Simulation summary

compound & space group & case & method & remark & result & experiment \\
\hline
GeAsSe & Pnna, #52 & interstitial Ni atom & the study of a defect (r2SCAN+rVV10, against HSE06's band edges) & - & defect's formation energy in mid-gap, under the growth that favours it 1.60 eV; interstitial's formation energy in mid-gap, from its element 0.96 eV & - \\
Tb$_2$Ni$_2$Al & Cmmm, #65 & - & DFT (r2SCAN) & - & density 8.00 g/cm³; energy above competing phases 46 meV/atom; states at Fermi level 0.54 per eV per atom & - \\
AgCu$_2$PS$_4$ & Pmn2$_1$, #31 & - & hybrid DFT (HSE06) & - & theoretical band gap 2.48 eV & - \\
Ca$_2$Ni$_3$O$_8$ & C2/m, #12 & - & r2SCAN+rVV10 & - & volume 10.9 Å³/atom & - \\
SmBiTe$_3$ & R3m, #160 & neutral Te vacancy & r2SCAN+rVV10 & 4f moments left out & change of the net moment by a vacancy 0.00 μB & - \\
Sr$_2$CuN$_2$ (211) & I4/mmm, #139 & - & r2SCAN+rVV10 & - & surface energy 0.98 J/m2 & - \\
Ti3Sn7O20 & Cmmm & (010) surface & DFT (r2SCAN) & - & surface energy 1.04 J/m2 & - \\
RuIr$_2$ (0001) & P$\bar{3}$m1, #164 & - & the study of adsorption in BEEF-vdW (on RPBE's structures) & - & spread of the adsorption energy of H over BEEF-vdW's ensemble 0.08 eV; spread of the adsorption energy of S over BEEF-vdW's ensemble 0.24 eV; spread of the adsorption energy of H less that of S over BEEF-vdW's ensemble 0.23 eV & - \\
V$_2$FeGe (001) & P4$_2$/mmc, #131 & - & DFT (r2SCAN) & - & work function 4.23 eV & - \\
ordered GaAs$_{0.25}$P$_{0.75}$ & P$\bar{4}$3m, #215 & - & HSE06 with spin-orbit coupling where it matters, at 300 K & - & density-of-states mass of the holes in HSE06 0.74 mₑ & - \\
ScInS3 & Fddd & - & hybrid DFT (HSE06) & - & theoretical least direct gap 2.16 eV & - \\
ScHf5N5 & C2/m & - & DFT (r2SCAN) & - & density 12.14 g/cm³; energy above competing phases 31 meV/atom; cohesive energy 7.30 eV/atom; states at Fermi level 0.34 per eV per atom & - \\
Li$_4$AlSbO$_6$ & C2, #5 & - & DFT (r2SCAN) & - & density 4.25 g/cm³; energy above competing phases -10 meV/atom; cohesive energy 4.81 eV/atom & - \\
Pr2NdSi2 & P4/mbm & (210) surface & DFT (r2SCAN) & - & surface energy 1.14 J/m2 & - \\
Gd$_2$O$_3$ & Ia$\bar{3}$, #206 & - & PBEsol ΔSCF, scaled to measurement & - & estimated energy of Ce³⁺'s lowest 4f-5d absorption 2.60 eV & - \\
CrTa$_3$S$_6$ & P6$_3$22, #182 & - & DFT (r2SCAN) & - & formation energy -1.26 eV/atom & - \\
Y$_2$Cu$_3$ & Cmcm, #63 & - & DFT (r2SCAN) & - & shear modulus 18 GPa; Young's modulus 50 GPa & - \\
Mn$_3$WO$_6$ (01$\bar{1}$2) & R$\bar{3}$, #148 & on: cation & r2SCAN+U & - & adsorption energy of O on a metal or metalloid ion 0.88 eV & - \\
Ta2PtSe7 & C2/m & - & r2SCAN+D4 & - & theoretical excess of a free layer's least direct gap over its band gap 0.01 eV; depth of a free layer's highest filled level below the vacuum's 5.24 eV; step in the vacuum level across a free layer 0.00 eV; theoretical excess of a free layer's band gap over the crystal's 0.05 eV; net moment of a free layer 0 μB per nm² & - \\
Mg$_7$ZnGa$_{16}$Si$_8$As$_{32}$ & I$\bar{4}$2m, #121 & - & r2SCANh & - & volume 22.8 Å³/atom & - \\
Cu2Ga2Te3S & C2 & (101) surface & DFT (r2SCAN) & on (101), C next to Ga, H to S & energy of CH4's fragments side by side in r2SCAN 1.09 eV & - \\
ordered Mg$_{0.8}$Zn$_{0.2}$O (31$\bar{2}$) & C2/m, #12 & - & r2SCAN+rVV10 & - & surface energy 1.22 J/m2 & - \\
Sc$_2$GeTe$_4$ & Fd$\bar{3}$m, #227 & - & hybrid DFT (HSE06) & - & theoretical least direct gap 0.96 eV; theoretical band gap with spin-orbit coupling 0.78 eV & - \\
TaTe$_3$ & Cmcm, #63 & - & r2SCAN+rVV10 & - & density 8.67 g/cm³; energy above competing phases 16 meV/atom; cohesive energy 4.24 eV/atom; states at Fermi level 0.43 per eV per atom & - \\
PaVB4 & Pbam & - & DFT (r2SCAN) & - & largest atomic moment 0.69 μB; magnetisation 0.00 T; size of the spin polarisation at Fermi level 0.00 %; lead of parallel spins over the best other order -32 meV per magnetic atom & - \\
BaSi$_2$O$_5$ & C2/c, #15 & - & hybrid DFT (HSE06) & - & theoretical least direct gap 6.57 eV; theoretical band gap with spin-orbit coupling 6.57 eV & - \\
Ag$_2$CdSiSe$_3$S & Cm, #8 & Cd on the Si site & r2SCAN+rVV10, against HSE06's band edges & - & defect's deepest level, from the nearer band edge 0.50 eV & - \\
HoVO$_4$ & I4$_1$/a, #88 & - & DFT (r2SCAN) & - & volume 11.6 Å³/atom & HoVO4 (I41/amd): volume = 12.98 Å³/atom (diffraction) \\
LaCu3Ni4O12 & Im-3 & neutral O vacancy & DFT (r2SCAN) & - & change of the net moment by a vacancy 0.00 μB & - \\
La$_4$N$_2$Se$_3$ & C2/c, #15 & - & r2SCAN+rVV10 & - & formation energy -2.16 eV/atom & - \\
BiRhS & P213 & - & r2SCAN+rVV10 & - & shear modulus 69 GPa; Young's modulus 175 GPa & - \\
Ti4C2O & C2/m & - & DFT (r2SCAN) & - & bulk modulus 193 GPa & - \\